| Compound | Space group | Theory | Volume [Å³/atom] | lab value |
|---|---|---|---|---|
| Sn4Zn3O7 | Cmc21 | hybrid DFT (HSE06) | 17.2 | - |
| Mo2N | Cmcm | DFT (r2SCAN) | 12.0 | Mo2N (I41/amd): volume 11.76 Å³/atom (diffraction) |